Computed values

SrNi (P63/mmc, #194), fixed BaNi cell by v2-sregTM -> largest spin moment on one atom 0.570 μB
cuprous nitrate (R-3c, #167) by DFT-PBEsol -> volume 9.8 Å³/atom
cadmium(II) telluride (P42/mnm, #136) by DFT-r2SCAN (remark: doubtful: two programs disagree under PBEsol) -> mean electronic relative permittivity 6.961, long-wavelength refractive index (mean over directions) 2.638; vs experiment: CdTe (cubic, F-43m): electronic permittivity = 7.2; CdTe (zincblende, F-43m): refractive index = 2.6 (infrared)
K3GeSe3 (C2/m, #12), ε_biax = -2.4% in the (010) plane by DFT-HSE06 -> calculated band gap 2.89 eV
Hf2TiNi (P4mm, #99) by HSEsol -> density of states within about 0.2 eV of the Fermi level 0.782 states/eV per atom, mean Fermi velocity 3.227 10⁵ m/s
Cs2OsO2F4 (C2/m, #12) by SevenNet-l3i5+D3(BJ) (machine-learned potential) -> volume 19.1 Å³/atom
BaFe2C2 (I4/mmm, #139), ε_biax = -3% in the (001) plane by DFT-r2SCAN -> lowest optical phonon at the zone centre (negative if imaginary) 92.43 cm⁻¹
Ba4O3 (P-43m, #215) by DFT-r2SCAN -> lowest optical phonon at the zone centre (negative if imaginary) 75.01 cm⁻¹, mean lattice thermal conductivity at 300 K 5.950 W/(m K), mean lattice thermal conductivity at 300 K with a single isotope of each element 5.984 W/(m K)
Ge2Sn3Si2C (Amm2, #38) by PET-MAD-S 1.6 (machine-learned potential) -> highest zone-centre vibration of the computed cell 520.3 cm⁻¹
ordered Sr0.8Ba0.2Te (I4/mmm, #139) by DFT-PBEsol -> volume 37.3 Å³/atom
NbAgCo4 (F-43m, #216) by HSEsol (remark: doubtful) -> lowest optical phonon at the zone centre (negative if imaginary) -302.4 cm⁻¹
AgCu6Ge (P-6m2, #187) by DFT (LDA) -> volume 12.1 Å³/atom
ordered Cs2Se0.5S2.5 (Cm, #8) by r²SCAN+D4 -> mean electron mass 0.66 m_e
MoWB (Cmcm), on the lattice of NbWB by DFT-r2SCAN (remark: doubtful) -> Drude plasma energy (mean over directions) 5.350 eV
CoAu2CuSn2 (Immm), +0.75% uniaxial strain along [100] by TASK (remark: not the ground state; doubtful: the run may have ended in a false, metastable or unconverged electronic or spin state) -> net moment 0.25 μB/atom
ordered Cd0.8Zn0.2S0.4Te0.6 (R3m, #160) by DFT-PBEsol -> energy of formation -0.45 eV/atom
ZrSn2S6 (R-3), on the lattice of ZrSn2Se6 by sX-LDA -> calculated band gap 0.94 eV
HfSnGe2O8 (Pmmm) by PET-MAD-S 1.6 (machine-learned potential) -> shear modulus (Hill average) 123.5 GPa, Young's modulus (Hill average) 313.7 GPa, Poisson's ratio (Hill average) 0.270, longitudinal speed of sound in a polycrystal 7.326 km/s, transverse speed of sound in a polycrystal 4.111 km/s, elastic Debye temperature 616.1 K
MgGa5 (P-62m, #189) by DFT-HSE06 (remark: doubtful) -> density of states within about 0.2 eV of the Fermi level 0.369 states/eV per atom
Hf4N2AsSb (P-6m2, #187) by DFT (LDA) -> energy of formation -1.40 eV/atom
cadmium monosulfide (P63mc, #186), P = 3 GPa by DFT-r2SCAN (remark: without LO-TO splitting) -> top optical phonon 315 cm-1; vs experiment: CdS (F-43m): highest zone-centre phonon = 246 cm⁻¹ (film, 4.1 nm, 100 K, in situ resonant Raman)
AlB2-type niobium diboride (P6/mmm, #191) by DFT-r2SCAN -> density of states within about 0.2 eV of the Fermi level 0.330 states/eV per atom, mean Fermi velocity 8.556 10⁵ m/s
LaScS3 (Cmcm, #63), fixed LaYS3 cell by revTPSS -> calculated smallest direct gap 1.179 eV
Au2AgSn3In2 (C222), on the lattice of Au2Ni3AgIn2 by DFT-HSE06 -> calculated band gap 0.00 eV